First-principles data

formula	symmetry	system	method	average volume per atom [Å³/atom]	lab value
TiO2-II	-	-	r2SCAN meta-GGA	10	TiO2 (P42/mnm): volume = 10.39 Å³/atom (300 K, diffraction)
NiBBi	P-1, triclinic	-	r2SCAN+rVV10	18	-
Ni2O3	Fdd2, orthorhombic	-	HSE06 hybrid DFT	9	-
MgSc2SiSe6	P-1, triclinic	-	r2SCAN+rVV10	24	-
Zr5C4Sb	Pmma, orthorhombic	without spin polarization	r2SCAN meta-GGA	18	-
Ca2CuIn	C2/m, monoclinic	-	r2SCAN meta-GGA	28	-
Pd2S	P-421c, tetragonal	-	r2SCAN+rVV10	17	-
Ag2Be2SnS5	P21, monoclinic	-	r2SCAN+rVV10	19	-
SnC	P-3m1, trigonal	-	r2SCAN+rVV10	23	-
La2AlSe5	Cm, monoclinic	-	r2SCAN+rVV10	27	-
NiIn2O5	Pnma, orthorhombic	-	r2SCAN+U	11	-
MnTiTe2	Pmmn, orthorhombic	-	r2SCAN+rVV10	24	-